{"compound": "trigonal Sc3N2S", "space_group": "P-3m1", "method": "DFT-PBEsol", "resistivity at 300 K [μΩ cm]": 14.6}
{"compound": "tetragonal NaCu2P2 (sodium copper phosphide)", "space_group": "I4/mmm", "method": "DFT-PBEsol", "resistivity at 300 K [μΩ cm]": 10.2}
{"compound": "ZrCuSiAs", "space_group": "P4/nmm", "method": "DFT-r2SCAN", "resistivity at 300 K [μΩ cm]": 17.8}
{"compound": "orthorhombic NaLiNiH4 (sodium lithium nickel hydride)", "space_group": "Pmmm", "method": "DFT-PBEsol", "resistivity at 300 K [μΩ cm]": 10.3}
{"compound": "rhombohedral NaHfZrTe3 (sodium hafnium zirconium telluride)", "space_group": "R3m", "method": "DFT-PBEsol", "resistivity at 300 K [μΩ cm]": 80.3}
{"compound": "low-temperature LaIr2Si2", "method": "DFT-r2SCAN", "resistivity at 300 K [μΩ cm]": 15.7}
{"compound": "trigonal Na3BaSrN (sodium barium strontium nitride)", "space_group": "P3m1", "method": "DFT-r2SCAN", "resistivity at 300 K [μΩ cm]": 10.1}
{"compound": "cubic Sc3ZnO (scandium zinc oxide)", "space_group": "Pm-3m", "method": "DFT-r2SCAN", "resistivity at 300 K [μΩ cm]": 23.7}
{"compound": "orthorhombic NiSi2P3", "space_group": "Imm2", "method": "DFT-r2SCAN", "resistivity at 300 K [μΩ cm]": 34.4}
{"compound": "tetragonal ZrSiTe", "space_group": "P4/nmm", "method": "DFT-PBEsol", "resistivity at 300 K [μΩ cm]": 22.1}
{"compound": "half-Heusler MgPtSb", "method": "DFT-r2SCAN", "resistivity at 300 K [μΩ cm]": 11.7}
{"compound": "hexagonal intermetallic BaCo2Ga6Al3", "space_group": "P6/mmm", "method": "DFT-PBEsol", "resistivity at 300 K [μΩ cm]": 18.5}
{"compound": "trigonal KNa2S (potassium sodium sulfide)", "space_group": "P-3m1", "method": "DFT-PBEsol", "resistivity at 300 K [μΩ cm]": 17.4}
{"compound": "cubic intermetallic NiHg4", "space_group": "Im-3m", "method": "DFT-r2SCAN", "resistivity at 300 K [μΩ cm]": 15.8}
{"compound": "rhombohedral Ti2B2C", "space_group": "R-3m", "method": "DFT-r2SCAN", "resistivity at 300 K [μΩ cm]": 6.6}
{"compound": "CoPdO2 delafossite", "method": "DFT-r2SCAN", "resistivity at 300 K [μΩ cm]": 5.2, "lab value": "resistivity 2.6 μΩ cm (delafossite, in the basal plane, 300 K, transport)"}
{"compound": "trigonal TlCoTe2 (thallium cobalt telluride)", "space_group": "P-3m1", "method": "DFT-r2SCAN", "resistivity at 300 K [μΩ cm]": 50.7}
{"compound": "LaZn2Si2", "space_group": "I4/mmm", "method": "DFT-r2SCAN", "resistivity at 300 K [μΩ cm]": 20.9}
{"compound": "Ba2GeC3H2", "space_group": "R-3m", "method": "DFT-r2SCAN", "resistivity at 300 K [μΩ cm]": 33.3}
{"compound": "β′-AgZn", "space_group": "Pm-3m", "method": "DFT-PBEsol", "resistivity at 300 K [μΩ cm]": 5.3, "lab value": "AgZn (phase not stated): resistivity 6.2 μΩ cm (298 K)"}
{"compound": "trigonal MgHf2N3 (magnesium hafnium nitride)", "space_group": "P-3m1", "method": "DFT-PBEsol", "resistivity at 300 K [μΩ cm]": 38.2}
{"compound": "La2YbTh2", "space_group": "R-3m", "method": "DFT-PBEsol", "resistivity at 300 K [μΩ cm]": 50.0}
{"compound": "orthorhombic Nb2N (niobium nitride)", "space_group": "Pnnm", "method": "DFT-r2SCAN", "resistivity at 300 K [μΩ cm]": 21.8, "lab value": "Nb2N (phase not stated): resistivity 142 μΩ cm (293 K)"}
{"compound": "hexagonal Hf2InS (hafnium indium sulfide)", "space_group": "P-6m2", "method": "DFT-r2SCAN", "resistivity at 300 K [μΩ cm]": 35.0}
{"compound": "tetragonal SrPd2Ge2 (strontium palladium germanide)", "space_group": "I4/mmm", "method": "DFT-r2SCAN", "resistivity at 300 K [μΩ cm]": 30.5}
{"compound": "tetragonal NaRuAs (sodium ruthenium arsenide)", "space_group": "P4/nmm", "method": "DFT-r2SCAN", "resistivity at 300 K [μΩ cm]": 22.4}
{"compound": "tetragonal YRh2B2 (yttrium rhodium boride)", "space_group": "I4/mmm", "method": "DFT-PBEsol", "resistivity at 300 K [μΩ cm]": 19.1}
{"compound": "RbAgCd4As2", "space_group": "R-3m", "method": "DFT-PBEsol", "resistivity at 300 K [μΩ cm]": 11.9}
{"compound": "hexagonal ThIrSb (thorium iridium antimonide)", "space_group": "P63mc", "method": "DFT-r2SCAN", "resistivity at 300 K [μΩ cm]": 79.0}
{"compound": "cubic intermetallic Li2PtAl", "space_group": "F-43m", "method": "DFT-r2SCAN", "resistivity at 300 K [μΩ cm]": 7.2}
{"compound": "BaAuGe", "space_group": "P-6m2", "method": "DFT-r2SCAN", "resistivity at 300 K [μΩ cm]": 67.5}
{"compound": "cubic ordered CuSe0.75S0.25", "space_group": "P-43m", "method": "DFT-PBEsol", "resistivity at 300 K [μΩ cm]": 26.9}